crystal  symmetry  system  theory  remark  magnetic moment [μB/atom]  experimental value
AgPdV2F11  P-1  -  PBE+U  -  0.27  -
Na₄AuVO₅  Cmcm, no. 63  -  r2SCAN meta-GGA  -  0.18  -
Ti₃Pb₃S₂O₂  C2, no. 5  -  DFT (PBE)  -  0.11  -
CoCu  C2/m, no. 12  C2/m site ordering  r2SCAN meta-GGA  -  0.90  -
WReSe4  P-6m2  -  DFT (PBE)  -  0.02  -
NaNi₂SbO₄  P4/nmm, no. 129  -  r2SCAN meta-GGA  -  0.38  -
Mg₃MnTe₄  P4̄m2, no. 115  ε_biax = +2.25% in the (001) plane, all other strains zero  DFT (PBE)  -  0.00  -
CoPd  P3m1, no. 156  -  DFT (PBE)  -  1.09  CoPd (alloy, Fm-3m): saturation moment per atom = 1.165 μB (magnetic induction)
Ba₂FeNbO₆ (BFN)  P4/mmm, no. 123  -  DFT (PBE)  -  0.40  -
CrTe2  -  sheet  DFT (PBEsol)  -  0.79  -
CsMnCl₃ (cesium manganese trichloride)  R3̄m, no. 166  -  DFT (PBEsol)  not the ground state  1.00  -
Sr2VO3F  P4/nmm  -  r2SCAN meta-GGA  -  0.29  -